DFT results

With r2SCAN+U+rVV10, we obtain for copper metavanadate in #2 a largest local moment of 0.68 μ_B, a magnetization of 0.00 T and a ferromagnetic stabilization energy relative to the lowest competing magnetic order of -7 meV per magnetic atom. In experiments on CuV2O6 (triclinic, P-1), the ordered moment is 0.72 μB (for Cu, 0 K, powder neutron diffraction with NMR extrapolation).
Calculations on a H interstitial defect (H_i) in WNiB in #189 with r2SCAN meta-GGA yield a binding energy of a single interstitial H atom of -1.01 eV, a volume change on inserting one H atom of 2.3 Å3 and a change in total magnetization of the cell upon insertion of one H atom of 0.00 μ_B.